Simulation summary

When CoSnO2 in P63/mmc (on the lattice of CrSnO2) is calculated with HSE06, the electronic density of states near the Fermi level (within about 0.2 eV) is 0.090 states/eV per atom.
We ran r2SCAN+D4 on chalcopyrite silver aluminum diselenide in No. 122 (+2% uniaxial strain along [100], other dimensions held) and found that its E_strained − E_unstrained is 2.394 meV/atom and its uniaxial stress σ (positive in tension) is 1.562 GPa.
When MgZn2Se2Te in P3m1 is calculated with rMS-RPBEl, the formation energy from the elements is -0.66 eV/atom.
We ran r2SCAN on Cd₄Hg₂STe₅ in No. 156 and found that its formation energy from the elements is -0.44 eV/atom.
We ran HSE06 on intermetallic IrPdCuAl in No. 216 (-0.5% uniaxial strain along [110]) and found that its electronic density of states near the Fermi level (within about 0.2 eV) is 0.270 states/eV per atom, its Fermi-surface average of v_F is 7.397 10⁵ m/s, its E_strained − E_unstrained is 0.252 meV/atom and its uniaxial stress σ (positive in tension) is -1.152 GPa.
When HfZrS3Se in Pm is calculated with rVV10, the lowest ω_opt(Γ) (< 0 if imaginary) is 58.99 cm⁻¹.
We ran TASK on Cd₂Hg₂Se₃Te in No. 156 and found that its harmonic mean of the directional hole effective masses is 0.175 mₑ.
When yttrium monoxide in No. 194 is calculated with HSE06, the electronic density of states near the Fermi level (within about 0.2 eV) is 0.296 states/eV per atom.
We ran PBEsol on HSE06 bands+SOC on Al2NP in Pmn21 (+3% biaxial strain in the (001) plane) and found that its one-third of the trace of the electron mobility tensor at room temperature is 496.5 cm²/(V s), its electron mobility at room temperature averaged over directions in the strained plane is 533.6 cm²/(V s), its electron mobility μ_⊥ (perpendicular to the strained plane, T = 300 K) is 422.3 cm²/(V s), its μ_h (300 K, directional average) is 83.92 cm²/(V s), its μ_p (∥ strained plane, avg., 300 K) is 96.81 cm²/(V s) and its hole mobility μ_h normal to the plane of strain at room temperature is 58.16 cm²/(V s).
We ran LDA on Co4Al3Si in P4/mmm and found that its net spin moment is 0.10 μB/atom.
When silver platinum fluoride (Ag₂PtF₆) in No. 148 is calculated with r2SCAN+SOC, the atomic volume is 14.2 Å3/atom.
When BaMn2SbAs in I4mm is calculated with PBEsol (remark: not the ground state; without LO-TO splitting), the maximum zone-center phonon frequency (no LO-TO splitting) is 278 cm⁻¹.
We ran r2SCAN on Ba2InO3F in P4/nmm (+2% biaxial strain in the (001) plane, other dimensions held) and found that its mean distance to the closest neighbouring atom is 2.354 angstrom, its shortest F–neighbor distance in the first coordination shell is 2.660 angstrom and its d_max from F to its first coordination shell is 3.155 angstrom.
We ran MACE-MPA-0 (machine-learned potential) on Cu₂PbGe₃As₆ in No. 1 and found that its G_VRH is 16.62 GPa, its modulus of elasticity (Hill average) is 45.20 GPa, its Γ-point frequency of the computational cell's topmost phonon branch is 240.6 cm⁻¹, its mixing energy relative to CuGe₂As₃ and CuPb₂As₃ in the Cc structure is 4.629 meV/atom, its Hill-averaged Poisson ratio is 0.360 and its v_L (polycrystal) is 3.616 km s⁻¹.
When intermetallic PtAg₃ in No. 221 is calculated with HSE12, the atomic volume is 16.8 Å3/atom.
When ordered GaP₀.₄As₀.₆ in No. 119 is calculated with PBEsol, the computed E_gap is 0.91 eV. As measured, GaP0.4As0.6 (alloy, F-43m) has a band gap of 1.91 eV (300 K).
We ran HSE12+SOC on intermetallic La₂YGa in No. 123 (on the lattice of La2YSn) (remark: doubtful) and found that its electronic density of states near the Fermi level (within about 0.2 eV) is 0.693 states/eV per atom.
We ran PBEsol on PbSc2RuO6 in R3 (-1% biaxial strain in the (0001) plane) and found that its net spin moment is 0.20 μB/atom.
When B19 VPt is calculated with PET-OMAD-S (machine-learned potential), the G_VRH is 120.0 GPa, the modulus of elasticity (Hill average) is 310.0 GPa, the Hill-averaged Poisson ratio is 0.291, the v_L (polycrystal) is 5.241 km s⁻¹, the isotropic aggregate V_S is 2.844 km s⁻¹ and the Debye temperature from elastic constants is 394.2 K.
We ran SCAN+rVV10 on ordered Sn₀.₂₅Si₀.₇₅ in No. 166 and found that its computed minimum direct energy gap is 0.587 eV.
When strontium silver selenide (SrAg₂Se₂) in No. 164 is calculated with vdW-DF2, the formation energy from the elements is -0.94 eV/atom.
When Sn₃Ge₂C in No. 119 is calculated with LDA, the electronic density of states near the Fermi level (within about 0.2 eV) is 0.160 states/eV per atom.
We ran PET-OMAD-S (machine-learned potential) on LaMo₂Si₂C in No. 123 and found that its elastic constant C44 is 80.08 GPa, its Hill-averaged Poisson ratio is 0.262, its v_L (polycrystal) is 6.364 km s⁻¹, its isotropic aggregate V_S is 3.614 km s⁻¹ and its Debye temperature from elastic constants is 474.7 K.
When niobium ruthenium boride (NbRu₃B) in No. 221 is calculated with mBEEF, the electronic density of states near the Fermi level (within about 0.2 eV) is 0.281 states/eV per atom.